First-principles data

Within DFT-r2SCAN, tetragonal Sr1 Zn4 (I4/mmm) (elements: metals) is found to have an energy cost of the most favourable interchange of two atoms of different species of 2.72 eV. monoclinic Li2 Tb1 Te4 Y1 (Cm) was studied in the study of doping limits (r²SCAN+rVV10, against HSE06's band edges), where its n-type Fermi-level limit below E<sub>C</sub> equals -0.65 eV. tetragonal Al1 Co2 Ta1 (P4/mmm) was studied in DFT-r2SCAN, where its ΔE<sub>f</sub> equals -0.36 eV per atom. Within DFT-r2SCAN, the (101) surface of tetragonal Ga2 Pt3 Si4 (I4/mmm) is found to have a surface energy per unit area of 1.15 J m⁻². The (-112) surface of GdLuGaAlO6 (P-1) (against: GaN) was studied in HSE06, as a correction to r²SCAN (remark: about 0.3 eV less on a face of like energy), where its ionization potential from the HSE06 hybrid functional equals 7.97 eV and its EA (HSE06) equals 1.26 eV. monoclinic Gd1 O4 Rb2 Sc1 (P2/m) was studied in an estimate of Ce³⁺'s light (PBEsol ΔSCF and a learned potential's force constants, scaled to measurement), where its estimated photon energy of 5d → 4f emission from trivalent cerium equals 1.86 eV. monoclinic ordered W<sub>0.6</sub>Mo<sub>0.4</sub>O<sub>3</sub> (P2<sub>1</sub>/m) was studied in r²SCAN+U+rVV10, where its shear elastic modulus equals 57 GPa and its Young's modulus E equals 136 GPa. Sr3Sc2Si3O12 (Ia-3d) was studied in DFT-HSE06, where its cell volume per atom equals 12.3 Å3/atom. Within r²SCAN+rVV10, monoclinic F1 O2 V1 (Cc) is found to have a density of 3.65 g/cc, an energy above the convex hull of competing phases of 52 meV per atom and a cohesive energy (E<sub>coh</sub>) of 5.50 eV per atom. Ca27Po2S25 (Immm) was studied in DFT-r2SCAN, where its density equals 2.96 g/cc, its energy above the convex hull of competing phases equals 31 meV per atom and its cohesive energy (E<sub>coh</sub>) equals 4.86 eV per atom. Ta9Zn (Cmmm) was studied in DFT-r2SCAN, where its ΔE<sub>f</sub> equals 0.02 eV per atom. tetragonal Al2 Hg3 Mg8 S2 Se12 (P-4m2) was studied in r²SCAN+rVV10, where its magnetization M equals 0.00 μ_B/atom. orthorhombic Cs4 Hf1 In4 P8 Si1 (I222) was studied in r²SCAN+rVV10, where its density equals 4.54 g/cc, its energy above the convex hull of competing phases equals 34 meV per atom and its cohesive energy (E<sub>coh</sub>) equals 3.56 eV per atom. Within DFT-r2SCAN, BaCu2As2 (I4/mmm) is found to have a ΔE<sub>f</sub> of -0.61 eV per atom. The (100) surface of kyawthuite (BiSbO<sub>4</sub>) (slab: large) was studied in the study of adsorption in HSE06 (starting from r²SCAN's structures), where its ΔE<sub>ads</sub>(OH) at the HSE06 level equals 2.39 eV. Within DFT-r2SCAN, rhombohedral Au1 C8 Ca2 (R-3m) is found to have a ΔE<sub>f</sub> of -0.16 eV per atom.